DFT results

- Lu15TaW7TcO48 (space group P1, triclinic), pH: 7: a Pourbaix diagram (r2SCAN, with tabulated energies of ions and oxides) ΔG_pbx (pH 7, 1.23 V) 0.06 eV per atom, fraction of non-O, non-H atoms dissolved or released as gas at pH 7 and 1.23 V 92 %, volume ratio of oxygen-containing solid products to the parent phase at pH 7 and 1.23 V 0.1
- SnSe2 (space group Pnma), pH: 7: a Pourbaix diagram (r2SCAN+rVV10, with tabulated energies of ions and oxides) ΔG_pbx (pH 7, 1.23 V) 3.63 eV per atom, fraction of non-O, non-H atoms dissolved or released as gas at pH 7 and 1.23 V 67 %, volume ratio of oxygen-containing solid products to the parent phase at pH 7 and 1.23 V 0.5
- LiSr5GdMg5O12 (space group P2_1/m, monoclinic), pH: 7: a Pourbaix diagram (r2SCAN, with tabulated energies of ions and oxides) ΔG_pbx (pH 7, 1.23 V) 0.75 eV per atom, fraction of non-O, non-H atoms dissolved or released as gas at pH 7 and 1.23 V 100 %, volume ratio of oxygen-containing solid products to the parent phase at pH 7 and 1.23 V 0.0
- Sr3La3Sc3Ge2SiO18 (space group P3), pH: 7: a Pourbaix diagram (r2SCAN, with tabulated energies of ions and oxides) ΔG_pbx (pH 7, 1.23 V) 0.19 eV per atom, fraction of non-O, non-H atoms dissolved or released as gas at pH 7 and 1.23 V 50 %, volume ratio of oxygen-containing solid products to the parent phase at pH 7 and 1.23 V 0.5